First-principles data

When Mn2AlBi intermetallic [No. 31] is calculated with LAK, the density of states within about 0.2 eV of the Fermi energy is 0.527 states/eV per atom, the degree of spin polarisation around EF is -45.00 % and the largest local spin magnetic moment μ_spin is 3.734 Bohr magnetons.
When face-centered cubic Pt is calculated with WC, the density of states within about 0.2 eV of the Fermi energy is 1.816 states/eV per atom, the Fermi-surface average of vF is 4.212 10⁵ m/s, the G_VRH is 55.98 GPa, the modulus of elasticity (Hill average) is 157.3 GPa, the elastic constant C11 is 326.5 GPa and the elastic constant C12 is 252.4 GPa. Experiment gives it a shear modulus of 64 GPa (approximate, depends on sample preparation), a Young's modulus of 170 GPa (polycrystal, wire), a C11 of 347 GPa (fcc) and a C12 of 250.7 GPa (fcc, 298 K).
We ran optB88-vdW on Sn2Ge3Si3 [No. 8] ([100] axis strained uniaxially by +1%) and found that its density of states within about 0.2 eV of the Fermi energy is 0.044 states/eV per atom.
We ran r2SCAN meta-GGA on zirconium tantalum silicide (ZrTaSi2) [No. 47] and found that its density of states within about 0.2 eV of the Fermi energy is 0.459 states/eV per atom and its Fermi-surface average of vF is 6.244 10⁵ m/s.
We ran WC on NiFe intermetallic [No. 166] and found that its density of states within about 0.2 eV of the Fermi energy is 0.917 states/eV per atom, its Fermi-surface average of vF is 3.466 10⁵ m/s, its degree of spin polarisation around EF is -54.70 % and its largest local spin magnetic moment μ_spin is 2.467 Bohr magnetons. Measurements on NiFe (alloy, Fm-3m) find an ordered moment of 2.6 μB (for Fe, neutron diffuse scattering).
When W4NS [No. 119] is calculated with AM05, the density of states within about 0.2 eV of the Fermi energy is 0.825 states/eV per atom.
We ran DFT (PBEsol) on titanium molybdenum nitride (TiMoN2) [No. 187] (+2% biaxial strain parallel to (0001)) and found that its density of states within about 0.2 eV of the Fermi energy is 0.389 states/eV per atom, its Fermi-surface average of vF is 1.963 10⁵ m/s, its energy difference ΔE with respect to the unstrained lattice is 17.51 meV per atom and its mean biaxial stress (tension positive) is 14.04 GPa.
We ran DFT (PBE) on TaTi3Si2Ge2 [No. 47] (-3% biaxial strain parallel to (100)) (remark: doubtful: the average over energy may be far from the value at the Fermi level itself, and can even change the other way) and found that its density of states within about 0.2 eV of the Fermi energy is 0.593 states/eV per atom.
When tantalum selenide (TaSe2) [No. 194] (-0.75% biaxial strain parallel to (0001)) is calculated with DFT-LDA, the density of states within about 0.2 eV of the Fermi energy is 0.834 states/eV per atom.
When cobalt nickel silicide (CoNi2Si6) [No. 139] (under an applied pressure of 1.5 GPa) is calculated with DFT (PBEsol), the density of states within about 0.2 eV of the Fermi energy is 0.147 states/eV per atom.
We ran DFT (PBE) on Co2GaAl2 [P3m1] and found that its density of states within about 0.2 eV of the Fermi energy is 0.794 states/eV per atom.
When L21 ZrCo2Sn is calculated with r2SCAN meta-GGA, the density of states within about 0.2 eV of the Fermi energy is 0.195 states/eV per atom, the Fermi-surface average of vF is 5.195 10⁵ m/s, the degree of spin polarisation around EF is 95.59 %, the G_VRH is 87.22 GPa, the modulus of elasticity (Hill average) is 221.7 GPa and the elastic constant C11 is 254.3 GPa.
When niobium chromium boride (Nb2CrB2) [No. 127] is calculated with r2SCAN meta-GGA, the density of states within about 0.2 eV of the Fermi energy is 0.325 states/eV per atom.
We ran DFT (PBEsol) on titanium palladium nickel silicide (Ti2PdNiSi4) [No. 6] (remark: doubtful) and found that its density of states within about 0.2 eV of the Fermi energy is 0.333 states/eV per atom.
When AgCu2Ga intermetallic [No. 123] (+3% biaxial strain in (001), no Poisson relaxation) is calculated with r2SCAN+D4, the density of states within about 0.2 eV of the Fermi energy is 0.274 states/eV per atom and the Fermi-surface average of vF is 10.70 10⁵ m/s.
When silver manganese tin sulfide (Ag2MnSnS4) [No. 121] (+2% biaxial strain parallel to (001)) is calculated with DFT (PBEsol) (remark: doubtful), the density of states within about 0.2 eV of the Fermi energy is 0.091 states/eV per atom and the degree of spin polarisation around EF is 20.55 %.